DFT results

[HISS] hexagonal GaCu3Ca2(10-10) surface [P63/mmc], 4.6 Å film: calculated Eg = 0.00 eV
[r²SCAN+D3(BJ)] rhombohedral RhAg2Cl6 [R-3], two-dimensional crystal, 2 layers: calculated Eg = 0.00 eV
[hybrid DFT (HSE06)] orthorhombic InNbTi2 [Cmcm]: calculated Eg = 0.00 eV
[hybrid DFT (HSE06)] monoclinic Au9Mg2(001) surface [C2/m], 12.4 Å film: calculated Eg = 0.00 eV
[HISS] orthorhombic Hg2CdSe2Te [Cmc21]: calculated Eg = 0.76 eV
[DFT (PBEsol)] PtSr2Ba3, slab model of the (100) surface, about 9 Å thick (on the ordered crystal's own axes), with La for the outermost Ba: calculated Eg = 0.00 eV
[hybrid DFT (HSE06)] Al2BAs3, slab model of the (010) surface, about 11 Å thick (on the ordered crystal's own axes), with Sb for the outermost As: calculated Eg = 0.00 eV
[DFT (r2SCAN)] tetragonal Zn3AgRh2(110) surface [P4/mmm], 8.6 Å film: calculated Eg = 0.00 eV
[HISS] rock-salt LaN [Fm-3m]: calculated Eg = 1.01 eV
[hybrid DFT (HSE06)] cubic PdRhScMg [F-43m]: calculated Eg = 0.00 eV
[hybrid DFT (HSE06)] Pd3Ni7 [C2/m], (100) surface, 19.1 Å film: calculated Eg = 0.00 eV
[rVV10] SbPS [P1]: calculated Eg = 0.77 eV
[DFT (PBEsol)] trigonal ZrTiO [P3m1]: calculated Eg = 0.00 eV
[HSE12s] BaZn3Ga [I4mm], (100) surface, 9.0 Å film: calculated Eg = 0.00 eV
[hybrid DFT (HSE06)] cubic Ga2PdRu [Fm-3m]: calculated Eg = 0.00 eV
[DFT (PBEsol)] BaZn2Sb2 [Pnma], (010) surface, 9.0 Å film: calculated Eg = 0.70 eV
[hybrid DFT (HSE06)] Sc4As3S [Cmmm]: calculated Eg = 0.00 eV
[r²SCAN+rVV10] tetragonal Y4CSn2 [I4/mmm]: calculated Eg = 0.00 eV
[HISS] trigonal NiRu(11-20) surface [P3m1], 7.9 Å film: calculated Eg = 0.00 eV
[vdW-DF2] Zr3Ga3Al, (100) film, about 10 Å thick (on the ordered crystal's own axes): calculated Eg = 0.00 eV
[hybrid DFT (HSE06)] orthorhombic PdNa2Se2 [Cmc21]: calculated Eg = 1.60 eV
[HISS] wolframite-type MoMgO4(010) surface [P2/c], 5.7 Å film: calculated Eg = 5.52 eV; vs measured: MoMgO4 (C2/m): optical gap 4.97 eV (the energy at which the edge's Urbach tails converge, from 100 to 500 K, by optical absorption, on a single crystal)
[hybrid DFT (HSE06)] tetragonal Cu2NiIr(110) surface [P4mm], 7.4 Å film: calculated Eg = 0.00 eV
[AM05] monoclinic WNbTaHfSi2 [Cm]: calculated Eg = 0.00 eV
[HSE03] monoclinic NbNiO4(001) surface [C2/m], 12.2 Å film: calculated Eg = 0.00 eV
[hybrid DFT (HSE06)] orthorhombic YFeO3 [Pnma], (100) surface, 11.1 Å film (remark: doubtful: the run may have ended in a false, metastable or unconverged electronic or spin state): calculated Eg = 1.42 eV; vs measured: YFeO3 (Pnma): band gap 2.58 eV (indirect, n-type)
[hybrid DFT (HSE06)] tetragonal Au8Rh(001) surface [I4/mmm], 6.1 Å film: calculated Eg = 0.00 eV
[hybrid DFT (HSE06)] Ta3Mo, (001) film, about 11 Å thick ({332} on the underlying cubic axes): calculated Eg = 0.00 eV
[HISS] monoclinic Cu2Pd6Ge(001) surface [C2/m], 15.4 Å film: calculated Eg = 0.00 eV
[hybrid DFT (HSE06)] tetragonal WSc(110) surface [P4/nmm], 9.1 Å film: calculated Eg = 0.00 eV
[DFT (r2SCAN)] Y3RhAl3Ge2 [P-62m]: calculated Eg = 0.00 eV
[SCAN+rVV10] orthorhombic Pd4PtNb [Cmmm]: calculated Eg = 0.00 eV